DFT (r2SCAN) gives Nb3B2 (No. 127) (NM calculation) a D_calc of 7.86 g cm⁻³, an atomization energy per atom of 7.05 eV per atom and a DOS at the Fermi level of 0.268 per eV per atom. Experimentally, Nb3B2 (P4/mbm) has a density of 8 g/cm³ (X-ray).

r2SCAN+rVV10 gives Y2Pd6Sn (No. 164) a heat of formation of -0.77 eV per atom.

r2SCAN+rVV10 gives RbIn (R-3m) a heat of formation of -0.16 eV per atom.

r2SCAN+rVV10 predicts that La2Sn2O7 (C2/m) has a heat of formation of -2.63 eV per atom. Experimentally, La2Sn2O7 (Fd-3m) has a formation enthalpy of -3091 kJ/mol (drop solution calorimetry with the oxides' enthalpies).

r2SCAN+U gives double perovskite La2NiRuO6 a mean atomic volume of 12.3 Å^3/atom. In experiments on it, the volume is 12.28 Å³/atom (diffraction).

DFT (r2SCAN) gives Ca5ZnO6 (No. 123) a heat of formation of -2.90 eV per atom.

DFT (PBEsol) predicts that kotulskite (palladium monotelluride) (No. 194) has a heat of formation of -0.38 eV per atom. Experiment gives it a formation enthalpy of -9 kcal/mol, or -0.195 eV/atom (298 K).

DFT (r2SCAN) predicts that Sr23YZr4O32 (Cmmm) has a shear modulus G of 58 GPa and a modulus of elasticity in tension of 143 GPa.